HISS gives a (1 0 1)-oriented surface of tetragonal Ti3Sb in I4/mcm (9.3 Å thick) (remark: doubtful: it includes the strain energy of another functional's geometry) a surface energy of 1.58 J/m2.
r2SCAN gives Cr substituting for Nb in Nb2Cu3Si in P63/mmc (1 in 12) a lattice constant a of 4.877 Å, a lattice constant c of 7.835 Å, a mean distance from the doped site to its 16 nearest neighbours of 2.867 Å and a change in volume per atom of -0.556 %.
HSE12s predicts that the (11-20) surface of K4MgCdSn2 in P-6m2 (10.4 Å film) has a calculated smallest direct gap of 0.387 eV.
r2SCAN predicts that orthorhombic Ni3PdCu8Si4 in Immm has an energy of formation of -0.17 eV/atom.
r2SCAN predicts that the Ga_B defect in tetragonal W3B2 in P4/mbm (site fraction 1/12) has a substitution energy of 2.45 eV.
HSE06 gives a (0 0 1)-oriented surface of orthorhombic YIrSn in Pnma (15.9 Å thick) (remark: doubtful: it includes the strain energy of another functional's geometry) a surface energy of 1.50 J/m2.
PET-OMat-S (machine-learned potential) predicts that a (1 0 0)-oriented surface of tetragonal Cs2HgSnTe4 in I-42m (9.0 Å thick) has a surface energy of 0.11 J/m2.
HSE06 predicts that CoPd2Ni5 in C2/m has a largest spin moment on one atom of 2.093 μB.
r2SCAN gives a (1 0 1)-oriented surface of tetragonal Ba5Sr4Mg in P4/mmm (12.9 Å thick) a surface energy of 0.43 J/m2.
PBEsol gives monoclinic Sc6Zr3SO2 in C2/m a bulk modulus of 90 GPa.
vdW-DF-C09 predicts that cubic spinel Zn2GeO4 in Fd-3m has a volume of 10.5 Å³/atom. When Zn2GeO4 (R-3) is measured, the volume is 13.41 Å³/atom (diffraction).
r2SCAN+SOC gives the Au_Al defect (next to 6 Al and 6 Co) in hexagonal Co2Al5 in P6_3/mmc (site fraction 1/20) (remark: doubtful: the average over energy may be far from the value at the Fermi level itself, and can even change the other way) a density of states within about 0.4 eV of the Fermi level of 0.336 states/eV per atom.